First-principles data

Bi2O2Se (I4/mmm), Y substituting for Bi, 1 in 10 | DD-RSH-CAM | calculated largest gap near EF: 1.448 eV | calculated gap between the highest occupied and lowest unoccupied levels: 1.448 eV
CaGeO3 wollastonite (P-1) | DFT (LDA) | calculated largest gap near EF: 3.506 eV | calculated gap between the highest occupied and lowest unoccupied levels: 3.506 eV
ordered Zn2Sn0.5Ge0.5O4 (I-4m2), aluminum at the zinc position, sublattice concentration 1/8 | DFT-HSE06 | calculated largest gap near EF: 2.287 eV | calculated gap between the highest occupied and lowest unoccupied levels: 0.000 eV
chalcopyrite MgSiAs2, tin at the arsenic position, doped with 3.12% tin | B3LYP | calculated largest gap near EF: 1.296 eV | calculated gap between the highest occupied and lowest unoccupied levels: 1.296 eV | net magnetic moment of the simulation cell (spin only): 1 μB | largest local spin magnetic moment μ_spin: 0.216 μB; vs lab value: undoped MgSiAs2 (I-42d): optical gap = 1.83 eV (at an unstated temperature)
Ga2AlN3 (P31m), neutral Al interstitial, 36-atom cell | DFT (LDA) | calculated largest gap near EF: 1.659 eV | calculated gap between the highest occupied and lowest unoccupied levels: 0.000 eV; vs lab value: Ga2AlN3 (alloy, P63mc): band gap = 4.09 eV (film, photoluminescence peak)
ordered W0.25Mo0.75Se1.5Te0.5 (Imm2) | optB88-vdW | calculated largest gap near EF: 0.779 eV | calculated gap between the highest occupied and lowest unoccupied levels: 0.779 eV
ZnBi2O6 (P-31m), neutral Bi interstitial, 27-atom cell | DFT-HSE06 (remark: doubtful: the cells may differ in a second way, such as a distortion that only some of them made, so their differences needn't come from the stated change) | calculated largest gap near EF: 0.520 eV | calculated gap between the highest occupied and lowest unoccupied levels: 0.000 eV; vs lab value: ZnBi2O6 (P42/mnm): band gap = 1.8 eV (approximate, n-type conductor)
orthorhombic MgGeN2 (Pna2_1) | DFT-r2SCAN | calculated largest gap near EF: 3.348 eV | calculated gap between the highest occupied and lowest unoccupied levels: 3.348 eV; vs lab value: MgGeN2 (Pna21): band gap = 4.28 eV (film, optical transmittance)